| Crystal | Space group | Case | Functional | Atomic volume [Å³/atom] | experimental value |
|---|---|---|---|---|---|
| NiAs-type nickel(II) selenide | - | -1% equibiaxial strain in (11-20) | vdW-DF-cx | 15 | unstrained NiSe (P63/mmc): volume 15.55 Å³/atom (diffraction) |
| Ti4VCN4 | Immm | -1.5% equibiaxial strain in (001) | PET-OMAD-S (machine-learned potential) | 9 | - |
| manganese monosulfide | I-4m2 | - | DFT-LDA | 18 | MnS (F-43m): volume 21.95 Å³/atom (diffraction) |
| potassium lithium telluride (KLiTe) | P4/nmm | +3% equibiaxial strain in (001) | r2SCAN+D3(BJ) | 30 | unstrained KLiTe (P4/nmm): volume 30.12 Å³/atom (diffraction) |